We ran r2SCAN on Ti4RhAu3 in I4/mmm and found that its elastic constant C33 is 269.3 GPa, its elastic constant C44 is 97.41 GPa, its Hill-averaged Poisson ratio is 0.339, its longitudinal sound speed in the polycrystalline material is 4.688 km s⁻¹, its S-wave velocity of the polycrystalline material is 2.314 km s⁻¹ and its elastic-constant Debye temperature TD is 306.8 K.
When half-Heusler NbFeBi is calculated with PBEsol, the atomic volume is 18 Å3/atom.
We ran PET-MAD-S 1.6 (machine-learned potential) on W2ZnO4 in Fd-3m, No. 227 ((111) plane strained biaxially by -2.25%, remaining dimensions unchanged) and found that its lowest ω_opt(Γ) (< 0 if imaginary) is -517.4 1/cm.
When Ba4SSe3 in P4/mmm, No. 123 is calculated with HSE03, the atomic volume is 36 Å3/atom.
We ran N12 on Ga5N4As in I-4m2, No. 119 and found that its calculated band gap Eg is 0.0 eV.
When Nb2RuCu in P4/mmm, No. 123 is calculated with HISS, the lowest ω_opt(Γ) (< 0 if imaginary) is 141.3 1/cm.
When AlAsO4 in F-43m is calculated with TASK, the CBM effective mass is 0.60 mₑ.
We ran HSE06 on ScHf2N2 in Immm, No. 71 (constrained to the ScTi2N2 lattice) and found that its calculated band gap Eg is 0.0 eV.
We ran LDA on Nb3Ta2Mo in Amm2, No. 38 and found that its average DOS within approximately ±0.2 eV of the Fermi level is 1.144 states/eV per atom.
When NiAg4 in I4/m is calculated with LDA, the average DOS within approximately ±0.4 eV of the Fermi level is 0.630 states/eV per atom.
We ran r2SCAN+D4 on InGaAlSb3 in C2221, No. 20 (remark: doubtful: it includes the strain energy of another functional's geometry) and found that its E_f is -0.2 eV atom⁻¹.
When Nb3VFe4Sb4 in P-43m, No. 215 is calculated with PBEsol, the atomic volume is 17 Å3/atom.
When unstrained BaTa2O6 (orthorhombic) is measured, the band gap is 4.1 eV. We ran HSE06 on BaTa2O6 in P4/mmm, No. 123 (constrained to the SrTa2O6 lattice) and found that its calculated band gap Eg is 3.8 eV.
We ran PBEsol on SrRuP in P4/nmm, No. 129 ((001)-plane biaxial strain: -2.4%) and found that its atomic volume is 23 Å3/atom.
When Nb2V3Fe in R-3m, No. 166 ((0001)-plane biaxial strain: +3%) is calculated with PBEsol, the average DOS within approximately ±0.2 eV of the Fermi level is 0.897 states/eV per atom, the elastic strain energy is 19.18 meV per atom and the average in-plane stress (tensile positive) is 6.923 GPa.
In the lab, unstrained La2CuO4 (Cmce) shows a volume of 13.63 Å³/atom (diffraction). We ran CHGNet 0.3.0 (machine-learned potential) on T′-La2CuO4 ((100)-plane biaxial strain: -0.75%) and found that its atomic volume is 14 Å3/atom.